Computed values

Crystal; Symmetry; Case; Functional; Remark; Result; lab value
HfCaB₄C₄; P4/m, tetragonal; -; MACE-MPA-0 (machine-learned potential); -; V/N 9.4 Å³/atom; -
B1 sodium hydride; -; -; PET-OMat-S (machine-learned potential); -; V/N 14.1 Å³/atom; volume 14.53 Å³/atom (diffraction)
hexagonal gallium monophosphide; -; +1% uniaxial strain along [11-20], other dimensions held; GFN1-xTB (tight binding); without LO-TO splitting; highest Γ-point phonon frequency 311 cm^-1; unstrained GaP (F-43m): highest zone-centre phonon 366 cm⁻¹ (300 K, infrared reflectivity)
CaSi₆N₈; Imm2, orthorhombic; -; PET-MAD-S 1.6 (machine-learned potential); -; lowest optical-branch frequency at the BZ center (negative for an imaginary mode) 73.61 cm^-1; -
MgZnSnGeO6; R3; at 6 GPa; RPBE; -; directional harmonic mean hole mass ⟨1/mh*⟩⁻¹ 2.224 m₀; -
L12 Cu₃Pd; -; -; r²SCAN; doubtful; mean carrier speed at the Fermi energy 7.299 10⁵ m/s; -
ScBN₂; P3m1, trigonal; -; SCAN; -; V/N 10.1 Å³/atom; -
hafnium niobium oxide HfNb₃O₈; Pmmm, orthorhombic; +1.6% biaxial strain in the (001) plane; LAK; -; computed VBM–CBM gap 0.00 eV; -
HfCo3B4; P63/m; -; GGA-PBE; -; largest atomic spin magnetic moment 0.000 Bohr magnetons; -
Ga₄N₃Sb; P3m1, trigonal; at 2 GPa; DFT-LDA; -; V/N 14.5 Å³/atom; -
ZnHgSeTe; R3m; -; Stillinger-Weber (force field); without LO-TO splitting; highest Γ-point phonon frequency 306 cm^-1; -
chromous fluoride; P2₁/c, monoclinic; +2.25% uniaxial strain along [100], other dimensions held; r²SCAN; -; "average nearest-neighbour interatomic distance 1.984 Å; minimum first-shell distance around F 1.984 Å; maximum distance from F to its first-shell neighbors 2.000 Å"; -
KAg2PS4; I-42m; -; GGA-PBEsol; -; V/N 21.9 Å³/atom; volume 22.56 Å³/atom (diffraction)
ordered TlCl₀.₅Br₀.₅; Fd3̄m, cubic; -; TPSS; doubtful: it includes the strain energy of another functional's geometry; energy relative to the R3̄m ordering 0.159 meV atom⁻¹; -
ordered Sn₀.₃₇₅Si₀.₁₂₅Ge₀.₅; P4̄3m, cubic; +1.6% biaxial strain in the (001) plane; GGA-PBEsol; -; DOS within ~0.2 eV of EF 0.053 states/eV per atom; -
Si₂GeC; P1, triclinic; -; r²SCAN; -; DOS within ~0.4 eV of EF 0.047 states/eV per atom; -